Simulation summary

crystal  space group  case  experimental value  method  result
L10 NiPt  P4/mmm  -  Ni0.5Pt0.5 (alloy, Fm-3m): ordered moment = 0.28 μB (for Ni, magnetic diffuse neutron scattering)  rSCAN  density of states within about 0.2 eV of the Fermi energy 1.079 states/eV per atom; ⟨vF⟩ 4.041 10⁵ m/s; spin polarization P close to the Fermi level -64.54 %; max. atomic spin moment ms 0.992 μB
YVCoAu  Amm2  -  -  PBE  density of states within about 0.2 eV of the Fermi energy 0.703 states/eV per atom; ⟨vF⟩ 2.299 10⁵ m/s
NiSe (nickel selenide)  Fm-3m  -  -  PBE  density of states within about 0.2 eV of the Fermi energy 0.779 states/eV per atom; ⟨vF⟩ 6.690 10⁵ m/s
B2 FeCo  -  -  ordered moment = 2.9 μB (for Fe)  PBE  density of states within about 0.2 eV of the Fermi energy 0.719 states/eV per atom; spin polarization P close to the Fermi level -61.63 %; max. atomic spin moment ms 2.769 μB; E − E(R-3m) -127.9 meV/atom
InBSb2  R3m  at 1.5 GPa  -  r2SCAN  density of states within about 0.2 eV of the Fermi energy 0.168 states/eV per atom
HfVRe intermetallic  Imma  +2% uniaxial strain along [100]  -  PBE  density of states within about 0.2 eV of the Fermi energy 0.517 states/eV per atom
Ni2Ti2GeSi3  Pm  -  -  LDA  density of states within about 0.2 eV of the Fermi energy 0.586 states/eV per atom
TaPtSe4  P2/m  on the lattice of TaPtS4  -  PBE+D3(BJ)  density of states within about 0.2 eV of the Fermi energy 0.613 states/eV per atom